Simulation summary

| Compound | Space group | System | expt. | Theory | VBM depth below vacuum [eV] |
|---|---|---|---|---|---|
| GaIn2PAs2(100) surface | I-4m2, #119 | 8.4 Å thick film | - | rSCAN | 5.3 |
| Zn5S2Se2Te | I-4m2 | (100) surface, 8.1 Å film | - | PBE+D3(BJ) | 5.3 |
| Zr4S4TeSe3 | - | ultrathin sheet | - | revTPSS | 5.6 |
| galena (PbS) | - | (001)-oriented surface, 11.8 Å thick film | PbS (Fm-3m): ionisation energy = 5 eV (photoemission threshold) | HSE06@PBE | 4.7 |
| indium aluminum antimonide (In2AlSb3) | P3m1, #156 | (11-20)-oriented surface, 4.5 Å thick film | - | PBEsol | 4.9 |
| 2H-WTe2 | P63/mmc | sheet, 1 layer | - | r2SCAN | 4.8 |
| In4AlP3Sb2 | Cm | (010) surface, 8.5 Å film | - | PBEsol | 5.0 |
| Ruddlesden–Popper KLaTiO4(100) surface | - | 5.7 Å thick film | - | r2SCAN | 4.5 |
| w-AlN(11-20) surface | - | 7.8 Å thick film | AlN (P63mc): ionisation energy = 9.5 eV (air-exposed epitaxial film, unchanged after sputter and anneal, synchrotron ARUPS) | PBE | 5.6 |
| InBAs2(11-20) surface | R3m, #160 | 7.6 Å thick film | - | LDA | 5.0 |
| gallium sulfide (GaS) | R3m, #160 | ultrathin sheet, 1-layer slab | GaS (P63/mmc): ionisation energy = 6.5 eV (ultraviolet photoemission in ultrahigh vacuum) | LDA | 6.5 |
| Cs2HF | R-3m | (11-20) surface, 4.3 Å film | - | HSE06@PBE | 3.8 |